With r2SCAN, we obtain for LaIr5P2 (No. 71) a product of resistivity and electron mean free path along the least favourable axis of 29.4 ×10⁻¹⁶ Ω m².
With r²SCAN+U+rVV10, we obtain for NiH2P2O6·6H2O (P21/c) a cell volume per atom of 9 Å³/atom. When NiH2P2O6·6H2O (P21/c) is measured, the volume is 9.17 Å³/atom (223 K, diffraction).